Simulation summary

With B3LYP, we obtain for Bi2Hg3S2Cl8 (space group C2/m) an E_form of -0.74 eV atom⁻¹.
With PBE0, we obtain for BaMn2P2 (space group I4/mmm) a calculated min. direct gap of 2.02 eV.
Calculations on sodium indate (space group R-3m) with r²SCAN+D4 yield an E_form of -1.92 eV atom⁻¹.
With SCAN, we obtain for β-KBiSe2 a calculated band-gap energy of 1.34 eV. In the lab, KBiSe2 (R-3m) shows a band gap of 1.09 eV (powder, diffuse reflectance).
Calculations on orthorhombic cesium lead bromide (space group Pnma) (geometry: r2SCAN-rVV10) with G0W0 from HSE06 yield a calculated min. direct gap of 3.79 eV.
Calculations on tetragonal CsPb2Br5 with r²SCAN yield an incompressibility of 15 GPa. When CsPb2Br5 (I4/mcm) is measured, the bulk modulus is 11.5 GPa (tetragonal layered, high-pressure diffraction).
Calculations on InSb2S4Cl (space group C2/m) with rev-vdW-DF2 yield a unit-cell parameter a of 19.911 Å, a b-axis length of 3.879 Å, a lattice constant c of 11.472 Å and a ∠(a, c) of 118.41 degrees. Measurements on InSb2S4Cl (C2/m) find a = 19.877, b = 3.852, c = 11.484 Å (293 K, X-ray diffraction, on the paper's own axes).
Calculations on Tl2O (space group R-3m) with r²SCAN+rVV10 yield a calculated min. direct gap of 0.92 eV.
Calculations on hexagonal titanium diboride with r²SCAN+D4 yield a G_iso of 275 GPa, an E_iso of 613 GPa, a Poisson's ratio of a randomly oriented polycrystal of 0.116, an elastic stiffness coefficient c11 of 692 GPa, an elastic stiffness coefficient c12 of 67.0 GPa and an elastic stiffness coefficient c13 of 106 GPa. In the lab, it shows a shear modulus of 263 GPa, a Young's modulus of 560 GPa (hexagonal), a Poisson's ratio of 0.11 (polycrystal), a C11 of 690 GPa (single crystal), a C12 of 49 GPa (by resonant ultrasound spectroscopy, on a single crystal) and a C13 of 98.4 GPa (single crystal, 300 K, rectangular parallelepiped resonance).
Calculations on BiCuOSe (space group P4/nmm) with r²SCANh yield a Debye temp. of 259 K. As measured, it has a Debye temperature of 243 K (from elastic constants).
With MS2, we obtain for Bi2Ge3O9 (space group P6_3/m) a unit-cell parameter a of 6.975 Å and a lattice constant c of 9.960 Å. Experiment gives it a = 7.006, c = 9.786 Å (diffraction).
With HSE, we obtain for EuSe2 (space group I4/mcm) (on the r2SCAN+rVV10 structure) a calculated band-gap energy of 0.52 eV.
With r²SCAN, we obtain for CdSc2S4 (space group Fd-3m) a cohesion energy of 4.81 eV atom⁻¹.
With optB86b-vdW, we obtain for kagome Fe3Sn2 (space group R-3m) a net magnetization of 1.22 Bohr magnetons per atom. As measured, it has a net moment of 1.18 μB/atom (roughly, at 5 K).
With HSEsol, we obtain for EuGa2Se4 (space group Fddd) a volume per atom of 25.8 Å³ per atom. In experiments on EuGa2Se4 (Fddd), the volume is 26.18 Å³/atom (diffraction).
Calculations on cadmium chromium selenide spinel with rVV10 yield a volume per atom of 23.3 Å³ per atom. As measured, it has a volume of 22.12 Å³/atom (diffraction).
With r²SCAN, we obtain for hexagonal PtPb an E_form of -0.30 eV atom⁻¹. In the lab, it shows a formation enthalpy of -69.39 kJ/mol (high-temperature direct synthesis calorimetry).
Calculations on Ba2ZnV2O8 (space group P2_1/c) with optB86b-vdW yield a volume per atom of 15.1 Å³ per atom. Experimentally, it has a volume of 15.12 Å³/atom (diffraction).
With rev-vdW-DF2, we obtain for monazite europium phosphate an E_form of -2.86 eV atom⁻¹. Measurements on it find a formation enthalpy of -1870 kJ/mol (powder, 298 K, oxide melt solution calorimetry).
Calculations on ZrSnS3 (space group Pnma) with GGA-PBEsol yield a highest Γ-point phonon frequency including LO-TO splitting of 332 cm-1.
Calculations on copper aluminate spinel with BLYP yield a volume per atom of 9.9 Å³ per atom. When it is measured, the volume is 9.33 Å³/atom (diffraction).
Calculations on PbAlO(BO3) (space group Pnma) with LDA, Reuss's bound, as under hydrostatic pressure yield an incompressibility of 76 GPa.
Calculations on NaYTe4O10 (space group P42/nbc) (on the r2SCAN structure) with G0W0 from PBE yield a calculated band-gap energy of 5.08 eV.
Calculations on wurtz-stannite copper zinc silicon sulfide with revTPSS yield a volume per atom of 18.0 Å³ per atom. When it is measured, the volume is 18.26 Å³/atom (296 K, diffraction).
Calculations on tungsten tetrachloride (space group C2/m) with GGA-PBEsol yield an E_form of -0.93 eV atom⁻¹. In experiments on it, the formation enthalpy is -443.1 kJ/mol (298 K).
With GGA-PBEsol, we obtain for rock-salt lanthanum phosphide (space group Fm-3m) a unit-cell parameter a of 5.978 Å. Experimentally, it has a = 6.02 Å (cubic).
With PET-OMat (a learned potential that was trained on PBE), at its own relaxed structure and not DFT's, we obtain for cadmoselite (cadmium selenide) a volume per atom of 29.9 Å³ per atom. Experiment gives it a volume of 28.05 Å³/atom (diffraction).
Calculations on PbCu2O2 (space group C2/c) (r2SCAN-optimized structure) with r²SCANh yield a calculated min. direct gap of 1.60 eV. When it is measured, the band gap is 1.7 eV (powder, optical measurement).
With r²SCAN-L, we obtain for cerium tetraboride (space group P4/mbm) a volume per atom of 10.5 Å³ per atom. When it is measured, the volume is 10.62 Å³/atom (diffraction).
With PBE0, we obtain for antifluorite magnesium stannide (space group Fm-3m) a volume per atom of 25.8 Å³ per atom. When Mg2Sn (Fm-3m) is measured, the volume is 25.73 Å³/atom (diffraction).
Calculations on LiCrGe2O6 (space group P21/c) with BLYP yield a unit-cell parameter a of 9.736 Å, a b-axis length of 8.923 Å, a lattice constant c of 5.473 Å and a ∠(a, c) of 102.76 degrees. In the lab, it shows a = 9.792, b = 8.715, c = 5.335 Å (monoclinic pyroxene, low-temperature, 2 K, neutron powder diffraction, on the paper's own axes).
With HSEsol, we obtain for hexagonal Sc3In a volume per atom of 22.5 Å³ per atom. Measurements on Sc3In (P63/mmc) find a volume of 23.13 Å³/atom (diffraction).